Computed values

Formula; Space group; System; Method; Remark; Result; measured
UReB3; P63/mmc; +3.6% biaxial strain in the (0001) plane, other dimensions held; r2SCAN; -; "electronic DOS in a window of about ±0.2 eV centered on the Fermi energy 0.812 states/eV per atom; strain energy E_s 59.33 meV per atom; half-trace of the in-plane stress tensor (compression negative) 21.28 GPa"; -
Pd2B; Pnnm; at 4 GPa; optPBE-vdW; -; electronic DOS in a window of about ±0.2 eV centered on the Fermi energy 0.280 states/eV per atom; -
PbB2HfO6; R-3; -; MACE-MPA-0 (machine-learned potential); -; bulk elastic modulus 105 GPa; -
EuCo4Sb3; P4/mmm; -; PBEsol; without LO-TO splitting; maximum zone-center phonon frequency (no LO-TO splitting) 271 cm-1; -
Sc3Ga2Al3P8; Cmm2; -; r2SCAN; -; harmonic mean of the directional hole effective masses 1.413 m_e; -
Ta2NiAs; P21/m; +1% biaxial strain in the (100) plane; PBEsol; -; volume 15.1 Å³ per atom; -
Fe3Co3Cu4; P3m1; on the lattice of Fe3Co3Pd4; PBEsol; -; magnetic moment per atom 1.30 μB/atom; -
SbNS2Cl6; Immm; at 2 GPa; HSE06+D3; -; calculated smallest direct gap 2.653 eV; -
Sr3PtIn3Sn2; P-62m; +1% uniaxial strain along [0001]; LDA; -; electronic DOS in a window of about ±0.2 eV centered on the Fermi energy 0.405 states/eV per atom; -
NaAuTeSe2; C2/c; -; PET-OMat-S+D3(BJ) (machine-learned potential); -; volume 25.8 Å³ per atom; -
InGaMgO4; R3m; -0.8% biaxial strain in the (0001) plane; PBEsol0; -; calculated smallest direct gap 4.538 eV; -
Al8PAs3Sb4; C2; -; PBEsol; doubtful; static k value 12.7; -
RbYS2; R-3m; +2.4% shear strain between [11-20] and [0001]; HSE06@PBE; -; calculated smallest direct gap 4.072 eV; -
NaLiSc2S4; P3m1; -; PBEsol; -; calculated smallest direct gap 2.173 eV; -
WTiPt2; Cmmm; -; EAM (force field); -; softest optical mode frequency at q = 0 (negative if unstable) 51.86 cm-1; -
Pb2NiWO6; C2/m; -; HSE06; -; calculated band gap 3.33 eV; -
Pb7SnS6Se2; P2/m; +3% biaxial strain in the (100) plane; HSE06; -; "calculated smallest direct gap 0.483 eV; strain energy E_s 15.12 meV per atom; half-trace of the in-plane stress tensor (compression negative) 2.928 GPa"; -
Sn3SiO8; C222; -; DD-RSH-CAM; -; calculated smallest direct gap 5.340 eV; -
TiCo2As2; P-3m1; -; r2SCAN+rVV10; -; electronic DOS in a window of about ±0.2 eV centered on the Fermi energy 0.738 states/eV per atom; -
Ta3Cr2; I4/mmm; +1.2% biaxial strain in the (001) plane; r2SCAN; -; "a 3.151 angstrom; c 15.65 angstrom; density ρ 13.82 g/cc; mean nearest-neighbour (NN) spacing 2.669 angstrom; minimum first-shell coordination distance d_min of Ta 2.658 angstrom; longest Ta–neighbour distance in the first coordination sphere 3.287 angstrom"; -
ThBi; R-3m; +1% uniaxial strain along [0001]; OFR2; -; calculated band gap 0.00 eV; -
CdMg3S3Te; R3m; -; PBEsol; -; volume 25.4 Å³ per atom; -
Cu2HgSiS4; I-42m; -; DD-r2SCANH; -; "energy at which optical absorption first reaches 10 per micrometre 2.466 eV; R at 589 nm 25.27 %; refractive index at a wavelength of 589 nm 2.987; absorption index k at 589 nm 0.303; refractive index at a wavelength of 193 nm 2.355; absorption index k at 193 nm 1.420"; -
Mg2Hg2S3Se; Cmm2; -; B1WC; -; calculated smallest direct gap 1.855 eV; -
Pb2P3O10; Cm; -; r2SCAN; -; "a 5.534 angstrom; b 14.80 angstrom; c 4.910 angstrom; density ρ 5.567 g/cc; mean nearest-neighbour (NN) spacing 1.636 angstrom; β (conventional cell) 98.17 deg"; -
PbSnO3; I4/mcm; -1.5% biaxial strain in the (001) plane; HSE06; -; calculated band gap 3.09 eV; unstrained PbSnO3 (Fd-3m): band gap 2.8 eV (powder, UV-vis diffuse reflectance)
Sr2LaWO6; C2/m; -1% biaxial strain in the (001) plane; CHGNet 0.3.0 (machine-learned potential); -; volume 15.4 Å³ per atom; -
Ti2NbGa2; P4/mbm; -; LAK; -; electronic DOS in a window of about ±0.2 eV centered on the Fermi energy 0.899 states/eV per atom; -
Pb3MnBi2O9; P-3m1; -; PBEsol+DMFT; -; calculated band gap 0.00 eV; -
ZnIn2GeO6; R3; -0.8% uniaxial strain along [0001]; GW (G₀W₀@r2SCAN); -; calculated band gap 3.35 eV; -
PdAgBr6; C2/m; +0.5% biaxial strain in the (001) plane; r2SCAN+D3(BJ); -; "longest Pd–neighbour distance in the first coordination sphere 2.511 angstrom; out-of-plane strain ε_⊥ for the (001) orientation -0.207 %"; -
PdNb2Te6; -; ultrathin sheet; r2SCAN; -; WF 4.84 eV; -